Computed values

body-centered cubic vanadium | DFT (PBEsol) | average volume per atom: 13.0 A^3/atom [expt.: volume = 13.89 Å³/atom (diffraction)]